Calculated properties

* Sc₂Br₃Cl₃ (space group P31m): r²SCAN+D4 magnetic moment 0.00 μB per atom
* In2Se3 (space group Cm), temperature: 300: Boltzmann equation in PET-OMat, on a structure that the potential relaxed and DFT didn't average lattice thermal conductivity at 300 K from the Boltzmann transport equation with a machine-learned potential 1.63 W/m-K, phonon thermal conductivity in the direction of highest conductivity at 300 K from Boltzmann transport calculations with an ML potential 3.30 W/m-K, lowest directional lattice thermal conductivity at 300 K from the Boltzmann transport equation with a machine-learning interatomic potential 0.67 W/m-K, κph anisotropy ratio (max/min, 300 K, MLFF + BTE) 4.94, average lattice thermal conductivity without isotope scattering at 300 K from the Boltzmann transport equation with a machine-learned interatomic potential 1.65 W/m-K, MLIP-predicted mean relative line width of the phonon modes at 300 K from the Peierls-Boltzmann equation 2.1 % [observed: In2Se3 (α): thermal conductivity = 1.05 W/(m K) (300 K)]
* cesium trifluorostannate (space group Pm3̄m): DFT-r2SCAN calculated energy band gap 1.77 eV
* AsTeI (space group C2/m): r²SCAN+rVV10 wavenumber of the lowest optical phonon at the Γ point 40 1/cm, wavenumber of the highest vibrational mode at the Brillouin zone center with TO–LO splitting 218 1/cm, average frequency ω_avg of the polar lattice vibrations 42 1/cm
* Al₃Ga₂Pt₃Si (space group P3m1): DFT-r2SCAN solar absorptance αs (flat surface) 22 %, plasmonic FOM (−Re ε/Im ε) at 532 nm 2.30, 532 nm reflectivity 76 %, luminous transmittance in daylight (10 nm film) 60 %, polarization contrast in reflectance at 532 nm 7 points
* RuYPO (space group P4/nmm): DFT-r2SCAN volume 15.6 A^3/atom
* RuBi4Br2 (space group C2/m): r²SCAN+rVV10 VB1–VB2 splitting at the VBM 0.75 eV, minimum interband spacing to the next-higher band over near-edge electron states 0.28 eV, minimum energy spacing between the highest and second-highest valence bands near the band edge 0.21 eV, heavier-carrier mean m* 3.21 m₀
* platinum monogermanide (space group P6₃/mmc): DFT-r2SCAN enthalpy of formation -0.44 eV/atom [observed: PtGe (Pnma): formation enthalpy = -90.79 kJ/mol (direct synthesis calorimetry)]